Compound  Space group  System  measured  Functional  Remark  Result
MgLa2Zn3  P4/mmm  -  -  SevenNet-0 (machine-learned potential)  -  formation energy -0.25 eV per atom
InSbSSe2  P3m1  +1% uniaxial strain along [11-20]  -  rev-vdW-DF2  -  electron effective mass 0.16 electron masses
In3Ga3P2As4  P3m1  -  -  DFT (r2SCAN)  -  lattice constant a 4.102 Å; lattice constant c 20.33 Å; density 5.129 g/cm³; mean distance to the nearest neighbour 2.480 Å; shortest distance from Ga to its first shell of neighbours 2.369 Å; longest distance from Ga to its first shell of neighbours 2.499 Å
orthorhombic trichromium dicarbide  -  at 1.5 GPa  -  DFT-LDA  -  density of states within about 0.4 eV of the Fermi level 0.697 states/eV per atom
Mn2Fe3Pt5  P4/mmm  -  -  DFT (r2SCAN)  not the ground state  magnetic moment 1.98 μB per atom
TiPd2Ag4  C2/m  -1% uniaxial strain along [010]  -  DFT (r2SCAN)  -  longest distance from Pd to its first shell of neighbours 3.164 Å
triiodoborane (BI3)  P6_3/m  at 8 GPa  BI3 (P63/m) at ambient pressure: volume 38.96 Å³/atom (diffraction)  PET-OMat-S+D3(BJ) (machine-learned potential)  -  volume 26.5 Å³ per atom
Mg2ZnAl  Amm2  -  -  SOGGA  -  volume 18.4 Å³ per atom
GaBP2  P-4m2  on the lattice of GaBAs2  -  DFT (r2SCAN)  -  mean distance to the nearest neighbour 2.216 Å; mean distance from the P site to its 4 nearest neighbours 2.275 Å
TiPt  P4/nmm  -  -  DFT (r2SCAN)  -  density 12.46 g/cm³; mean distance to the nearest neighbour 2.603 Å; lattice constant a 3.363 Å; lattice constant c 5.722 Å; mean distance from the Pt site to its 14 nearest neighbours 2.962 Å
tantalum(V) oxide (Ta2O5)  Pbam  +2% uniaxial strain along [100]  unstrained Ta2O5 (Amm2): band gap 4.0 eV (powder, diffuse reflectance)  WC  -  calculated smallest direct gap 3.007 eV
gadolinium dicarbide (GdC2)  C2/c  -  -  DFT (PBEsol)  -  lowest optical phonon at the zone centre (negative if imaginary) 92.22 cm⁻¹
carbon dioxide (CO2)  R-3c  at 0.5 GPa  -  r2SCAN+rVV10  -  electron effective mass 0.70 electron masses
C4H4N6S2  C2/c  -  -  rVV10  without LO-TO splitting  highest zone-center phonon 3176 cm⁻¹
AuAg8  I4/mmm  -  -  OFR2  -  density of states within about 0.2 eV of the Fermi level 0.275 states/eV per atom
In2Al4As3P3  P3m1  -  -  DFT (PBEsol)  -  hole mass (harmonic mean over directions) 0.244 m_e
ordered CdS0.6Se0.4  Immm  -  -  hybrid DFT (HSE06)  -  longest distance from Cd to its first shell of neighbours 2.866 Å
C15H26O3S  P1  at 1 GPa  -  DFT-LDA  doubtful: the cell may not be fully relaxed  hole mass (harmonic mean over directions) 3.907 m_e
Ga7AlSe8  P3m1  -  -  HSE06+D3(BJ)  -  calculated band gap 1.60 eV
Nb2V2Pt  Pm  Pm order with 55% unlike pairs  -  DFT (r2SCAN)  -  density of states within about 0.4 eV of the Fermi level 1.074 states/eV per atom; energy relative to the P2/m order 7.384 meV/atom
La2Ni4CuSi3  P-4m2  -0.5% biaxial strain in the (110) plane  -  SevenNet-0 (machine-learned potential)  -  energy relative to the unstrained cell 0.249 meV/atom; mean in-plane stress, positive in tension -0.488 GPa
ordered GeS0.5Se0.5  Pmn2_1  +0.8% biaxial strain in the (010) plane  unstrained GeS0.5Se0.5 (alloy, Pnma): smallest direct gap 1.38 eV (polarised absorption and photoreflectance)  HSE06@PBE  -  calculated smallest direct gap 1.731 eV
HgZn2Cd2STe4  P1  P1 order with 50% unlike pairs  -  hybrid DFT (HSE06)  -  energy relative to the C2 order 10.35 meV/atom
C11b Cr2Al  I4/mmm  +1% uniaxial strain along [001]  -  DFT-LDA  -  density of states within about 0.2 eV of the Fermi level 0.834 states/eV per atom; mean Fermi velocity 2.828 10⁵ m/s; energy relative to the unstrained cell 0.929 meV/atom; uniaxial stress, positive in tension 2.488 GPa
ordered Hf0.5Ti0.5As0.5Sb0.5  P3m1  P3m1 order with 25% unlike pairs  -  PET-OMAD-S (machine-learned potential)  -  formation energy -0.74 eV per atom
CrNiSi  Pnma  spins up-up-down-down  -  DFT (r2SCAN)  doubtful  volume 12.5 Å³ per atom
CrSn2O6  P4_2/mnm  -0.8% uniaxial strain along [110]  -  DFT-LDA  -  density of states within about 0.4 eV of the Fermi level 0.255 states/eV per atom; spin polarisation near the Fermi level 99.61 %; largest spin moment on one atom 1.934 μB
HfTi3Pb2  P-3m1  on the lattice of HfTi3Sn2  -  DFT (PBEsol)  -  calculated band gap 0.00 eV
ordered Sn0.2Si0.8  Imm2  -  -  PET-OMAD-S (machine-learned potential)  -  shear modulus (Hill average) 38.54 GPa; Young's modulus (Hill average) 98.51 GPa; Poisson's ratio (Hill average) 0.278; Vickers hardness (empirical estimate) 5.820 GPa; longitudinal speed of sound in a polycrystal 6.060 km/s; transverse speed of sound in a polycrystal 3.360 km/s
SrCuSe2  Cmcm  -  -  DFT (PBEsol)  -  volume 25.4 Å³ per atom
ordered Zr0.5Ti0.5Se1.5Te0.5  Cm  at 1.5 GPa  -  rev-vdW-DF2  -  calculated band gap 0.00 eV
Lu2ScInN  P4/mmm  -  -  revTPSS  -  density of states within about 0.2 eV of the Fermi level 0.372 states/eV per atom